Relaxed structures from a DFT study of Co on Ge's site in GeSi (F-43m)

They can include metastable forms and reference structures, such as a clean host or a free molecule. Learned potentials proposed many of the starting structures, and made any amorphous part.

A periodic cell (CoGe26Si27, charge +1), relaxed in HSE06:
54
Lattice="-8.3202 0 8.3202 0 8.3202 8.3202 -8.3202 8.3202 0" pbc="T T T"
Ge -2.757 2.765 0.018
Ge -5.543 5.55 0.012
Ge -2.777 0.042 2.769
Ge -5.539 2.783 2.772
Ge -0.025 2.768 2.753
Ge -8.305 5.547 2.774
Si -4.163 4.181 4.155
Si -6.93 6.948 4.152
Si -9.701 9.715 4.169
Ge -5.545 0.043 5.538
Ge -2.782 2.782 5.53
Ge -0.023 5.549 5.535
Ge -5.549 5.559 5.54
Ge -8.316 8.318 5.543
Ge -5.55 11.085 5.543
Ge -8.299 2.764 5.554
Ge -11.083 5.544 5.552
Si -6.936 4.175 6.925
Si -9.703 6.945 6.933
Si -4.16 6.952 6.918
Si -12.464 9.717 6.932
Si -6.939 9.712 6.932
Si -9.712 12.472 6.922
Ge -5.564 2.765 8.288
Ge -8.318 5.552 8.313
Ge -2.775 5.554 8.289
Ge -11.093 8.319 8.319
Ge -5.55 8.318 8.308
Ge -8.32 11.1 8.314
Co -8.316 16.566 8.317
Si -9.706 4.178 9.698
Si -12.481 6.947 9.706
Si -6.939 6.946 9.697
Si -15.298 9.668 9.663
Si -9.703 9.713 9.693
Si -4.176 9.716 9.693
Si -12.483 12.467 9.707
Si -6.931 12.477 9.704
Si -9.708 15.252 9.708
Ge -5.556 5.542 11.075
Ge -11.096 5.555 11.087
Ge -13.876 8.333 11.078
Ge -8.326 8.322 11.086
Ge -11.09 11.084 11.087
Si -9.714 6.947 12.472
Si -12.481 9.708 12.474
Si -6.938 9.718 12.458
Si -15.247 12.469 12.468
Si -9.714 12.467 12.483
Si -12.481 15.225 12.474
Ge -11.082 8.335 13.868
Si -12.474 12.468 15.239
Si -15.252 15.251 15.24
Si -9.664 9.671 15.287

A periodic cell (CoGe26Si27, charge +1), relaxed in DD-RSH-CAM with forces of up to 0.13 eV/Å left:
54
Lattice="-8.3202 0 8.3202 0 8.3202 8.3202 -8.3202 8.3202 0" pbc="T T T"
Ge -0.017 2.745 2.728
Ge -2.804 0.079 2.795
Ge -5.56 2.812 2.753
Ge -8.312 5.561 2.787
Si -4.161 4.173 4.151
Si -6.924 6.963 4.156
Si -9.703 9.728 4.184
Ge -5.521 0.079 5.506
Ge -11.083 5.545 5.549
Ge -5.541 5.566 5.531
Ge -8.321 8.323 5.549
Ge -8.317 2.737 5.584
Ge -2.765 2.813 5.553
Si -6.932 4.176 6.912
Si -9.703 6.938 6.932
Si -4.167 6.966 6.912
Si -12.454 9.724 6.933
Si -6.934 9.72 6.925
Si -9.691 12.503 6.939
Ge -11.048 2.736 8.325
Ge -5.59 2.746 8.29
Ge -8.322 5.543 8.313
Ge -13.851 5.562 8.326
Ge -2.787 5.571 8.293
Ge -11.085 8.323 8.314
Ge -5.558 8.323 8.312
Ge -8.322 11.097 8.313
Co -8.302 16.384 8.327
Si -15.361 9.604 9.598
Si -9.718 4.175 9.707
Si -6.941 6.937 9.693
Si -12.481 6.965 9.71
Si -9.71 9.72 9.701
Si -4.189 9.727 9.689
Si -12.51 12.456 9.703
Si -6.951 12.503 9.685
Si -9.774 15.24 9.778
Ge -11.103 5.568 11.091
Ge -5.558 5.55 11.077
Ge -8.322 8.323 11.075
Ge -13.894 8.372 11.062
Ge -11.093 11.108 11.085
Si -6.945 9.731 12.443
Si -15.25 12.454 12.445
Si -9.722 6.966 12.467
Si -12.476 9.723 12.477
Si -9.705 12.452 12.504
Si -12.479 15.217 12.474
Ge -8.335 5.569 13.84
Ge -11.061 8.373 13.895
Ge -13.868 11.107 13.862
Si -12.447 12.451 15.248
Si -15.179 15.238 15.173
Si -9.581 9.587 15.368

A periodic cell (CoGe26Si27, charge -1), relaxed in DD-RSH-CAM with forces of up to 0.16 eV/Å left:
54
Lattice="-8.3202 0 8.3202 0 8.3202 8.3202 -8.3202 8.3202 0" pbc="T T T"
Ge -2.697 0.014 2.698
Ge -2.765 5.517 2.764
Si -4.16 4.144 4.16
Si -6.915 6.927 4.155
Si -9.682 9.712 4.152
Ge -11.103 5.565 5.538
Ge -8.308 8.307 5.547
Ge -11.096 11.065 5.547
Ge -5.623 0.013 5.621
Ge -5.556 5.517 5.556
Ge -8.317 13.885 5.574
Si -6.938 4.115 6.938
Si -9.698 6.93 6.942
Si -4.155 6.925 6.916
Si -6.927 9.716 6.93
Si -9.718 12.475 6.922
Si -12.492 9.709 6.959
Co -8.323 0.132 8.318
Ge -8.319 5.514 8.322
Ge -11.094 8.306 8.332
Ge -5.543 8.305 8.309
Ge -8.32 11.096 8.32
Ge -11.061 13.89 8.322
Ge -5.577 13.893 8.314
Ge -13.871 11.076 8.375
Si -9.547 15.301 9.555
Si -9.701 4.115 9.704
Si -12.486 6.927 9.724
Si -6.939 6.929 9.701
Si -15.241 9.61 9.734
Si -9.711 9.716 9.712
Si -4.15 9.713 9.683
Si -12.472 12.507 9.702
Si -6.924 12.482 9.716
Ge -13.831 8.331 11.131
Ge -8.331 8.306 11.096
Ge -16.585 11.082 11.098
Ge -11.096 11.11 11.099
Ge -5.548 11.07 11.092
Ge -13.854 13.886 11.105
Ge -8.326 13.889 11.068
Si -9.724 6.924 12.485
Si -12.476 9.717 12.484
Si -6.957 9.714 12.488
Si -15.255 12.508 12.491
Si -9.701 12.51 12.471
Si -12.478 15.301 12.481
Ge -11.123 8.33 13.836
Ge -13.859 11.111 13.866
Ge -8.373 11.084 13.863
Si -9.722 9.627 15.227
Si -12.486 12.51 15.262
Si -15.412 15.299 15.405
Ge -11.091 11.08 16.588

A periodic cell (CoGe26Si27, charge -2, net moment 1 μB), relaxed in DD-RSH-CAM:
54
Lattice="-8.3202 0 8.3202 0 8.3202 8.3202 -8.3202 8.3202 0" pbc="T T T"
Ge -2.767 5.541 2.779
Si -6.923 6.922 4.135
Si -9.687 9.701 4.139
Si -4.152 4.144 4.168
Ge -8.309 8.3 5.54
Ge -5.541 5.541 5.553
Ge -11.089 11.053 5.552
Ge -8.283 13.86 5.588
Si -6.916 4.128 6.937
Si -9.695 6.923 6.946
Si -4.122 6.918 6.939
Si -6.922 9.694 6.939
Si -9.711 12.467 6.93
Si -12.502 9.701 6.954
Co -8.323 0.122 8.318
Ge -8.311 5.512 8.33
Ge -11.1 8.299 8.332
Ge -5.523 8.299 8.326
Ge -8.312 11.081 8.329
Ge -5.573 13.866 8.295
Ge -13.865 11.077 8.385
Ge -11.05 13.863 8.358
Si -9.549 15.278 9.569
Si -9.704 4.128 9.724
Si -12.507 6.923 9.718
Si -6.926 6.922 9.713
Si -15.273 9.652 9.695
Si -9.701 9.693 9.718
Si -4.124 9.7 9.707
Si -12.465 12.484 9.708
Si -6.917 12.474 9.724
Ge -11.015 16.597 11.034
Ge -8.314 8.299 11.116
Ge -13.869 8.351 11.093
Ge -16.577 11.08 11.099
Ge -11.092 11.081 11.112
Ge -5.538 11.058 11.102
Ge -13.848 13.861 11.112
Ge -8.345 13.863 11.071
Si -9.701 6.918 12.517
Si -12.47 9.671 12.49
Si -6.933 9.7 12.515
Si -15.251 12.484 12.495
Si -9.69 12.483 12.485
Si -12.471 15.281 12.49
Ge -11.077 8.344 13.882
Ge -13.848 11.081 13.868
Ge -8.359 11.081 13.878
Ge -11.093 13.861 13.868
Ge -13.928 16.597 13.946
Si -9.684 9.668 15.27
Si -12.476 12.484 15.271
Si -15.397 15.277 15.408
Ge -11.081 11.08 16.599

A periodic cell (CoGe26Si27, charge -3), relaxed in DD-RSH-CAM with forces of up to 0.14 eV/Å left:
54
Lattice="-8.3202 0 8.3202 0 8.3202 8.3202 -8.3202 8.3202 0" pbc="T T T"
Si -6.927 6.907 4.132
Si -9.702 9.704 4.139
Si -4.156 4.158 4.165
Ge -8.311 8.296 5.535
Ge -5.528 11.073 5.546
Ge -5.552 5.534 5.569
Ge -11.079 11.076 5.556
Si -6.919 4.105 6.947
Si -9.699 6.917 6.941
Si -4.114 6.908 6.94
Si -12.493 9.706 6.94
Si -6.926 9.69 6.941
Si -9.694 12.5 6.929
Co -8.291 0.177 8.318
Ge -8.311 5.505 8.33
Ge -11.105 8.295 8.331
Ge -5.519 8.295 8.326
Ge -8.314 11.088 8.328
Ge -13.849 11.064 8.397
Ge -11.006 13.903 8.384
Si -9.509 15.402 9.557
Si -9.708 4.105 9.709
Si -12.519 6.912 9.71
Si -6.923 6.918 9.717
Si -15.283 9.613 9.667
Si -9.699 9.69 9.717
Si -4.138 9.708 9.723
Si -12.434 12.492 9.691
Si -6.937 12.507 9.722
Ge -11.039 16.581 11.048
Ge -11.082 5.534 11.08
Ge -13.874 8.343 11.093
Ge -8.315 8.294 11.124
Ge -16.576 11.049 11.079
Ge -11.09 11.074 11.117
Ge -5.558 11.08 11.098
Ge -13.838 13.84 11.105
Ge -8.388 13.886 11.06
Si -9.704 6.903 12.519
Si -12.469 9.661 12.492
Si -6.925 9.7 12.52
Si -15.257 12.467 12.48
Si -9.676 12.466 12.498
Si -12.469 15.273 12.492
Ge -11.07 8.339 13.887
Ge -8.371 11.038 13.909
Ge -11.098 13.834 13.873
Ge -16.566 13.872 13.905
Ge -13.907 16.577 13.933
Si -9.657 9.595 15.328
Si -12.498 12.485 15.291
Si -15.44 15.375 15.405
Ge -11.091 11.053 16.583
Ge -13.934 13.898 16.584

A periodic cell (CoGe26Si27, net moment 1 μB), relaxed in DD-RSH-CAM:
54
Lattice="-8.3202 0 8.3202 0 8.3202 8.3202 -8.3202 8.3202 0" pbc="T T T"
Ge -2.779 0.037 2.779
Ge -5.546 2.78 2.769
Ge -8.31 5.551 2.785
Si -4.157 4.167 4.162
Si -6.923 6.941 4.172
Si -9.691 9.717 4.173
Ge -5.54 0.039 5.537
Ge -11.09 5.543 5.546
Ge -5.552 5.532 5.558
Ge -8.316 8.315 5.558
Ge -11.085 11.101 5.551
Si -6.945 4.135 6.929
Si -9.701 6.928 6.939
Si -4.165 6.947 6.92
Si -12.465 9.717 6.945
Si -6.929 9.717 6.932
Si -9.7 12.491 6.937
Ge -8.318 5.526 8.318
Ge -13.856 5.551 8.331
Ge -2.775 5.561 8.307
Ge -11.08 8.316 8.323
Ge -5.553 8.315 8.317
Ge -13.879 11.072 8.329
Ge -8.316 11.097 8.32
Co -8.318 16.61 8.319
Si -9.705 4.137 9.694
Si -12.465 6.94 9.715
Si -6.94 6.932 9.699
Si -15.226 9.663 9.737
Si -9.705 9.719 9.707
Si -4.168 9.72 9.688
Si -12.483 12.476 9.702
Si -6.935 12.49 9.705
Si -9.738 15.223 9.759
Ge -11.081 5.531 11.086
Ge -5.55 5.545 11.086
Ge -13.846 8.321 11.111
Ge -8.321 8.316 11.086
Ge -16.625 11.075 11.082
Ge -11.094 11.096 11.095
Si -9.717 6.946 12.471
Si -12.479 9.706 12.48
Si -6.949 9.724 12.469
Si -15.255 12.478 12.475
Si -9.699 12.479 12.481
Si -12.481 15.25 12.478
Ge -8.328 5.559 13.86
Ge -11.102 8.338 13.854
Ge -13.863 11.098 13.865
Ge -8.354 11.074 13.871
Si -9.715 9.664 15.238
Si -15.201 15.222 15.216
Si -12.474 12.479 15.259
Ge -11.084 11.073 16.608

A periodic cell (CoGe26Si27, charge -1, net moment 2 μB), relaxed in DD-RSH-CAM:
54
Lattice="-8.3202 0 8.3202 0 8.3202 8.3202 -8.3202 8.3202 0" pbc="T T T"
Ge -2.742 0.001 2.744
Si -6.925 6.95 4.138
Si -9.694 9.719 4.146
Si -4.161 4.172 4.159
Ge -2.779 2.763 5.542
Ge -11.09 5.554 5.55
Ge -5.548 5.561 5.546
Ge -8.316 8.318 5.538
Ge -8.316 13.853 5.538
Ge -5.577 0 5.577
Si -6.928 4.159 6.929
Si -9.702 6.946 6.939
Si -4.139 6.949 6.923
Si -12.495 9.717 6.946
Si -6.931 9.709 6.932
Si -9.712 12.476 6.927
Ge -8.319 5.54 8.322
Ge -11.104 8.318 8.325
Ge -5.536 8.318 8.317
Ge -8.32 11.092 8.321
Ge -11.099 13.854 8.324
Co -8.315 16.618 8.324
Ge -13.876 11.095 8.351
Si -9.711 4.158 9.712
Si -6.936 6.945 9.703
Si -12.504 6.95 9.716
Si -15.282 9.697 9.683
Si -9.708 9.709 9.709
Si -4.146 9.719 9.696
Si -12.489 12.481 9.702
Si -6.929 12.481 9.712
Si -9.691 15.196 9.693
Ge -11.095 5.561 11.092
Ge -5.546 5.556 11.094
Ge -8.322 8.318 11.103
Ge -13.879 8.377 11.083
Ge -16.609 11.098 11.086
Ge -11.095 11.097 11.099
Ge -5.543 11.085 11.097
Ge -8.327 13.854 11.103
Si -9.716 6.949 12.5
Si -12.478 9.698 12.483
Si -6.945 9.719 12.494
Si -15.258 12.481 12.472
Si -9.698 12.479 12.493
Si -12.478 15.268 12.482
Ge -11.08 8.374 13.88
Ge -13.862 11.097 13.865
Ge -8.351 11.094 13.88
Si -9.675 9.692 15.281
Si -12.467 12.479 15.261
Si -15.272 15.196 15.267
Ge -11.08 11.092 16.61
Ge -13.86 13.855 16.633

A periodic cell (CoGe26Si27, charge -3, net moment 2 μB), relaxed in DD-RSH-CAM:
54
Lattice="-8.3202 0 8.3202 0 8.3202 8.3202 -8.3202 8.3202 0" pbc="T T T"
Si -6.94 6.926 4.12
Si -9.714 9.712 4.139
Si -4.16 4.164 4.16
Ge -8.32 8.309 5.531
Ge -5.555 5.554 5.551
Ge -11.077 11.099 5.561
Si -6.922 4.123 6.929
Si -9.704 6.925 6.936
Si -4.126 6.92 6.942
Si -12.497 9.713 6.926
Si -6.935 9.703 6.936
Si -9.7 12.529 6.939
Co -8.34 0.117 8.302
Ge -8.318 5.511 8.322
Ge -11.106 8.309 8.321
Ge -5.532 8.309 8.323
Ge -8.318 11.107 8.322
Ge -13.873 11.06 8.376
Ge -11.048 13.897 8.395
Si -9.604 15.384 9.605
Si -9.711 4.123 9.718
Si -12.516 6.926 9.701
Si -6.933 6.924 9.709
Si -15.296 9.636 9.661
Si -9.702 9.704 9.707
Si -4.141 9.711 9.719
Si -12.474 12.479 9.685
Si -6.939 12.535 9.702
Ge -8.396 13.902 11.048
Ge -11.087 5.553 11.087
Ge -8.317 8.309 11.112
Ge -13.884 8.355 11.075
Ge -16.583 11.057 11.084
Ge -11.098 11.083 11.108
Ge -5.563 11.101 11.079
Ge -13.859 13.843 11.102
Ge -11.071 16.582 11.074
Si -9.697 6.92 12.518
Si -12.478 9.667 12.482
Si -6.921 9.71 12.503
Si -15.278 12.478 12.485
Si -9.678 12.48 12.479
Si -12.478 15.27 12.483
Ge -11.079 8.344 13.881
Ge -13.855 11.084 13.861
Ge -8.368 11.064 13.876
Ge -11.096 13.842 13.864
Ge -16.563 13.897 13.915
Ge -13.885 16.583 13.893
Si -9.686 9.661 15.276
Si -12.484 12.482 15.281
Si -15.355 15.386 15.36
Ge -11.088 11.067 16.593
Ge -13.911 13.902 16.567

A periodic cell (CoGe26Si27, charge -3, net moment 2 μB), relaxed in DD-RSH-CAM:
54
Lattice="-8.3202 0 8.3202 0 8.3202 8.3202 -8.3202 8.3202 0" pbc="T T T"
Si -6.928 6.943 4.13
Si -4.16 4.175 4.161
Si -9.704 9.722 4.151
Ge -5.551 5.554 5.546
Ge -8.314 8.307 5.537
Ge -11.08 11.098 5.559
Si -6.921 4.151 6.924
Si -9.701 6.94 6.94
Si -4.134 6.94 6.926
Si -12.487 9.722 6.936
Si -6.93 9.717 6.932
Si -9.7 12.52 6.939
Ge -8.317 5.517 8.323
Ge -11.102 8.306 8.327
Ge -5.536 8.305 8.316
Ge -8.32 11.092 8.32
Co -8.318 16.619 8.323
Ge -13.874 11.078 8.356
Ge -11.09 13.866 8.358
Si -9.717 4.151 9.719
Si -12.509 6.943 9.713
Si -6.934 6.94 9.706
Si -15.28 9.691 9.679
Si -9.707 9.717 9.711
Si -4.152 9.722 9.707
Si -12.484 12.48 9.693
Si -6.942 12.524 9.7
Si -9.698 15.281 9.691
Ge -11.093 5.554 11.091
Ge -8.323 8.305 11.106
Ge -13.877 8.357 11.084
Ge -16.604 11.078 11.086
Ge -11.1 11.084 11.104
Ge -5.561 11.102 11.08
Ge -13.862 13.852 11.098
Ge -8.364 13.871 11.088
Ge -11.089 16.617 11.09
Si -9.713 6.94 12.507
Si -12.478 9.693 12.483
Si -6.933 9.722 12.491
Si -15.268 12.482 12.475
Si -9.691 12.48 12.488
Si -12.479 15.276 12.481
Ge -11.082 8.352 13.878
Ge -13.859 11.084 13.859
Ge -8.355 11.077 13.879
Ge -16.6 13.867 13.871
Ge -11.094 13.854 13.866
Ge -13.869 16.617 13.873
Si -9.677 9.684 15.284
Si -12.473 12.479 15.269
Si -15.268 15.281 15.264
Ge -11.083 11.077 16.606
Ge -13.872 13.87 16.598

A periodic cell (CoGe26Si27, charge -2, net moment 3 μB), relaxed in DD-RSH-CAM:
54
Lattice="-8.3202 0 8.3202 0 8.3202 8.3202 -8.3202 8.3202 0" pbc="T T T"
Si -6.936 6.944 4.127
Si -9.713 9.718 4.145
Si -4.162 4.183 4.159
Ge -2.769 2.784 5.55
Ge -5.554 5.568 5.549
Ge -8.322 8.318 5.533
Si -6.927 4.152 6.927
Si -9.707 6.938 6.933
Si -4.132 6.942 6.934
Si -12.494 9.718 6.927
Si -6.934 9.708 6.934
Si -9.703 12.51 6.937
Ge -8.319 5.536 8.321
Ge -11.106 8.318 8.319
Ge -5.534 8.318 8.323
Ge -8.32 11.1 8.321
Co -8.315 16.598 8.325
Ge -13.878 11.078 8.35
Ge -11.087 13.868 8.36
Si -9.712 4.152 9.713
Si -12.511 6.944 9.705
Si -6.931 6.937 9.71
Si -15.293 9.691 9.666
Si -9.705 9.707 9.707
Si -4.146 9.718 9.714
Si -12.486 12.471 9.687
Si -6.938 12.514 9.702
Si -9.702 15.276 9.697
Ge -11.09 5.568 11.088
Ge -8.317 8.318 11.108
Ge -13.886 8.372 11.074
Ge -16.609 11.078 11.082
Ge -11.096 11.089 11.101
Ge -5.554 11.104 11.087
Ge -13.863 13.852 11.097
Ge -8.364 13.871 11.085
Ge -11.092 16.607 11.093
Si -9.705 6.942 12.51
Si -12.477 9.684 12.483
Si -6.926 9.718 12.497
Si -15.274 12.473 12.474
Si -9.683 12.472 12.491
Si -12.479 15.267 12.482
Ge -11.071 8.368 13.889
Ge -13.86 11.089 13.863
Ge -8.351 11.075 13.883
Ge -16.6 13.869 13.875
Ge -11.094 13.851 13.867
Ge -13.867 16.607 13.869
Si -9.662 9.683 15.299
Si -12.47 12.47 15.277
Si -15.261 15.276 15.261
Ge -11.078 11.075 16.61
Ge -13.873 13.87 16.598

A periodic cell (CoGe26Si27, net moment 1 μB), relaxed in HSE06 with forces of up to 0.12 eV/Å left:
54
Lattice="-8.3202 0 8.3202 0 8.3202 8.3202 -8.3202 8.3202 0" pbc="T T T"
Ge -2.765 0.048 2.766
Ge -5.546 2.788 2.77
Ge -8.308 5.56 2.784
Si -4.159 4.176 4.16
Si -6.919 6.949 4.17
Si -9.701 9.73 4.174
Ge -5.561 0.049 5.553
Ge -2.77 2.796 5.552
Ge -5.545 5.548 5.557
Ge -8.323 8.321 5.551
Si -6.944 4.154 6.925
Si -9.71 6.941 6.935
Si -4.158 6.962 6.92
Si -12.471 9.727 6.938
Si -6.931 9.716 6.932
Si -9.7 12.498 6.941
Ge -5.582 2.745 8.318
Ge -8.323 5.543 8.316
Ge -13.87 5.563 8.327
Ge -2.762 5.583 8.308
Ge -11.097 8.323 8.32
Ge -5.548 8.321 8.323
Ge -8.319 11.096 8.321
Co -8.336 16.613 8.312
Si -9.71 4.154 9.697
Si -12.48 6.949 9.718
Si -6.939 6.94 9.703
Si -15.282 9.596 9.696
Si -9.711 9.72 9.705
Si -4.163 9.73 9.692
Si -12.489 12.479 9.704
Si -6.936 12.495 9.706
Si -9.664 15.282 9.714
Ge -11.087 5.548 11.091
Ge -5.549 5.551 11.086
Ge -13.852 8.342 11.114
Ge -8.322 8.327 11.088
Ge -16.635 11.072 11.068
Ge -11.096 11.105 11.093
Si -9.716 6.958 12.477
Si -12.484 9.727 12.48
Si -6.947 9.735 12.471
Si -15.259 12.485 12.471
Si -9.705 12.485 12.484
Si -12.485 15.254 12.478
Ge -8.328 5.575 13.872
Ge -11.103 8.36 13.854
Ge -13.872 11.108 13.867
Ge -8.353 11.078 13.881
Ge -11.097 13.873 13.863
Si -9.68 9.62 15.274
Si -12.475 12.487 15.254
Si -15.265 15.281 15.287
Ge -11.077 11.077 16.611

A periodic cell (CoGe26Si27, charge +1), relaxed in DD-RSH-CAM:
54
Lattice="-8.3202 0 8.3202 0 8.3202 8.3202 -8.3202 8.3202 0" pbc="T T T"
Ge -2.769 2.776 0.014
Ge -5.546 5.545 0.011
Ge -2.788 0.026 2.783
Ge -5.537 2.783 2.763
Ge -0.035 2.777 2.768
Ge -8.307 5.535 2.786
Ge -5.547 8.316 2.776
Si -4.163 4.175 4.155
Si -6.936 6.941 4.161
Si -9.709 9.712 4.174
Ge -5.531 0.027 5.523
Ge -8.284 2.772 5.537
Ge -2.783 2.781 5.539
Ge -0.022 5.537 5.524
Ge -5.545 5.555 5.543
Ge -8.318 8.319 5.548
Ge -5.549 11.085 5.537
Ge -11.087 5.537 5.551
Si -6.934 4.177 6.929
Si -9.709 6.942 6.931
Si -4.157 6.948 6.922
Si -12.469 9.712 6.931
Si -6.936 9.712 6.929
Si -9.706 12.473 6.924
Ge -5.552 2.776 8.293
Ge -2.775 5.547 8.293
Ge -8.317 5.556 8.312
Ge -11.095 8.319 8.32
Ge -5.548 8.318 8.306
Ge -8.32 11.094 8.314
Co -8.318 16.607 8.317
Si -9.704 4.181 9.694
Si -12.483 6.944 9.703
Si -6.934 6.943 9.699
Si -15.223 9.744 9.745
Si -9.706 9.713 9.696
Si -4.172 9.71 9.694
Si -12.472 12.473 9.705
Si -6.938 12.477 9.704
Si -9.748 15.218 9.76
Ge -11.099 5.55 11.083
Ge -5.554 5.536 11.076
Ge -8.323 8.322 11.081
Ge -11.092 11.083 11.092
Si -9.709 6.94 12.462
Si -12.482 9.702 12.474
Si -6.927 9.713 12.452
Si -15.251 12.47 12.467
Si -9.711 12.465 12.485
Si -12.48 15.229 12.473
Ge -11.091 8.319 13.848
Si -9.739 9.744 15.204
Si -12.486 12.474 15.244
Si -15.213 15.218 15.186

A periodic cell (CoGe26Si27, charge +1, net moment 2 μB), relaxed in DD-RSH-CAM:
54
Lattice="-8.3202 0 8.3202 0 8.3202 8.3202 -8.3202 8.3202 0" pbc="T T T"
Ge -2.781 0.051 2.772
Ge -5.546 2.793 2.765
Ge -8.314 5.549 2.787
Si -4.163 4.17 4.153
Si -6.926 6.939 4.161
Si -9.7 9.716 4.168
Ge -5.544 0.051 5.532
Ge -2.774 2.795 5.539
Ge -5.553 5.549 5.548
Ge -11.093 5.56 5.542
Ge -8.319 8.326 5.544
Si -6.947 4.146 6.924
Si -9.706 6.935 6.93
Si -4.164 6.946 6.913
Si -12.467 9.716 6.933
Si -6.935 9.708 6.928
Si -9.705 12.482 6.929
Ge -5.566 2.763 8.315
Ge -13.852 5.55 8.322
Ge -8.319 5.553 8.312
Ge -2.781 5.564 8.3
Ge -11.093 8.327 8.316
Ge -5.55 8.325 8.311
Ge -8.32 11.105 8.313
Co -8.319 16.604 8.316
Si -9.706 4.148 9.687
Si -12.476 6.939 9.708
Si -6.937 6.936 9.698
Si -15.233 9.663 9.728
Si -9.708 9.709 9.698
Si -4.171 9.718 9.686
Si -12.493 12.465 9.7
Si -6.937 12.483 9.698
Si -9.756 15.197 9.772
Ge -8.316 2.766 11.071
Ge -11.089 5.546 11.079
Ge -5.551 5.559 11.081
Ge -13.85 8.342 11.106
Ge -8.323 8.329 11.084
Ge -11.092 11.106 11.086
Si -9.72 6.944 12.465
Si -12.478 9.71 12.477
Si -6.945 9.722 12.46
Si -15.256 12.468 12.461
Si -9.707 12.466 12.488
Si -12.482 15.246 12.472
Ge -8.334 5.562 13.849
Ge -11.099 8.356 13.851
Ge -13.87 11.108 13.861
Ge -8.348 11.083 13.872
Si -9.705 9.657 15.243
Si -12.465 12.463 15.247
Si -15.186 15.196 15.192
Ge -11.079 11.082 16.611

A periodic cell (CoGe26Si27, charge +1), relaxed in r2SCAN with forces of up to 0.17 eV/Å left:
54
Lattice="-8.3202 0 8.3202 0 8.3202 8.3202 -8.3202 8.3202 0" pbc="T T T"
Ge -2.746 2.746 0.018
Ge -0.023 2.759 2.742
Ge -2.787 0.039 2.779
Ge -5.546 2.8 2.764
Ge -8.322 5.562 2.763
Ge -2.784 5.556 2.771
Si -6.933 6.947 4.143
Si -4.163 4.174 4.156
Si -9.7 9.708 4.169
Ge -5.534 0.04 5.527
Ge -2.775 2.791 5.532
Ge -5.545 5.562 5.531
Ge -8.312 8.317 5.544
Ge -8.302 2.747 5.564
Ge -11.082 5.552 5.557
Ge -5.557 11.089 5.551
Si -6.933 4.17 6.92
Si -9.701 6.945 6.936
Si -4.153 6.949 6.917
Si -12.463 9.714 6.929
Si -6.939 9.706 6.936
Si -9.705 12.482 6.93
Ge -5.574 2.753 8.292
Ge -13.876 5.565 8.316
Ge -8.315 5.553 8.312
Ge -2.767 5.567 8.302
Ge -11.096 8.319 8.32
Ge -5.55 8.313 8.308
Ge -8.32 11.101 8.312
Co -8.315 16.55 8.318
Si -15.38 9.597 9.583
Si -9.708 4.176 9.698
Si -12.49 6.945 9.704
Si -6.941 6.944 9.698
Si -9.701 9.708 9.691
Si -4.182 9.708 9.699
Si -12.487 12.46 9.72
Si -6.941 12.49 9.695
Si -9.667 15.334 9.664
Ge -5.559 5.546 11.07
Ge -13.892 8.35 11.063
Ge -8.328 8.321 11.086
Ge -11.082 11.084 11.083
Si -9.713 6.943 12.476
Si -12.48 9.727 12.479
Si -6.932 9.714 12.453
Si -15.235 12.465 12.462
Si -9.725 12.462 12.493
Si -12.482 15.207 12.473
Ge -8.331 5.562 13.864
Ge -11.062 8.349 13.886
Si -12.464 12.46 15.232
Si -15.296 15.333 15.28
Si -9.575 9.588 15.376
